DFT results

Calculations on fluorite-type SrCl2 (Fm-3m) (-4.5% biaxial strain in the (001) plane) with HSE06@PBE yield a calculated lowest direct bandgap of 6.536 eV. In the lab, unstrained SrCl2 (Fm-3m) shows a band gap of 7.5 eV (Cl K and L2).
Calculations on trigonal BAl2P2Sb (P3m1) with HSE06 yield a calculated lowest direct bandgap of 2.235 eV.
Calculations on Nb2Ga5Pd (C222) with MACE-MPA-0 (machine-learned potential) yield a speed of sound (shear waves, polycrystal) of 2.654 km s⁻¹ and a Debye temperature Θ_D from the average sound velocity of 352.1 K.
Calculations on In4NP2As (R3m) with PET-MAD-S 1.6 (machine-learned potential) yield a volume of 24 Å³ per atom.
Calculations on orthorhombic Ti-Mo-Ir compound Ti3MoIr2 (Cmmm) (+1% equibiaxial strain in (001), other strain components zero) with HSE06 yield a calculated band gap E_g of 0.0 eV.
With r2SCAN0+SOC, we obtain for monoclinic tungsten(VI) oxide (P2_1/c) (+3% strain along the [010] axis, no transverse cell relaxation) a calculated lowest direct bandgap of 3.834 eV, an elastic strain energy of 4.228 meV per atom and a uniaxial stress (+ tensile, − compressive) of 2.995 GPa. Measurements on unstrained WO3 (P21/c) find a smallest direct gap of 3.5 eV (direct optical gap, photoelectrochemical).
With PBEsol+DMFT, we obtain for monoclinic Fe-Pt-Mn compound FePt2Mn (C2/m) a max. long-lived d moment (PM state) of 3.767 Bohr magnetons and an instantaneous d-shell moment (maximum over sites) of 3.900 Bohr magnetons.
With r²SCAN, we obtain for orthorhombic copper lead telluride Cu2PbTe3 (Imm2) a volume of 30 Å³ per atom.
With r²SCAN, we obtain for tetragonal Ta-Mo-Ru-Co compound TaMoRu3Co3 (P4mm) a volume of 13 Å³ per atom.
With MACE-MPA-0 (machine-learned potential), we obtain for cubic V-Mn-In compound VMnIn2 (F-43m) a volume of 18 Å³ per atom.
Calculations on orthorhombic In2Ga3BP6 (Pmm2) with HSE06 yield a volume of 20 Å³ per atom.
Calculations on rhombohedral lithium magnesium mercury fluoride Li2MgHgF6 (R3) with SCAN+rVV10 yield a calculated band gap E_g of 3.4 eV.
Calculations on tetragonal LaPdSiN (P4/nmm) with HSE06 yield a volume of 17 Å³ per atom.
Calculations on tetragonal Sr-Mg-Li compound Sr2MgLi (P4mm) with rVV10 yield a heat of formation of 0.0 eV atom⁻¹.
Calculations on monoclinic Sn3PtS4Se2Te2 (Cm) with LDA yield an electron band mass of 0.39 m0.
With optB86b-vdW, we obtain for orthorhombic Ta-Nb-V-Al compound Ta3NbV4Al4 (Pmm2) (remark: doubtful: it includes the strain energy of another functional's geometry) a mixing energy relative to TaVAl and NbVAl in the Imma structure of 0.662 meV per atom.